K8Ag8Bi7InCl40 (space group P-1, triclinic) was studied in HSEsol, where its computed electronic band gap equals 3.54 eV.
Within hybrid DFT (HSE06), SrLa2WO7 (space group P21/c, monoclinic) is found to have a computed electronic band gap of 4.28 eV.
AlVO3 (space group R3c, rhombohedral) was studied in r²SCAN+U, where its computed electronic band gap equals 1.40 eV.
Within hybrid DFT (HSE06), Sr6YSc(BO3)6 (space group R-3, rhombohedral) is found to have a computed electronic band gap of 6.55 eV.
Within r²SCAN+rVV10, ScZr4Te8 (space group R-3m, rhombohedral) is found to have a computed electronic band gap of 0.00 eV.
CdZn2S3 (space group Cmc21) was studied in hybrid DFT (HSE06), where its computed electronic band gap equals 2.95 eV.
triiron tetraselenide (Fe3Se4) (space group C2/m, monoclinic) was studied in DFT (r2SCAN), where its computed electronic band gap equals 0.00 eV. Experiment gives Fe3Se4 (C2/m) a band gap of 0 eV (metallic, no gap).
TlTbTe2 (space group R-3m, rhombohedral) was studied in hybrid DFT (HSE06) (remark: 4f levels left out), where its computed electronic band gap equals 0.94 eV.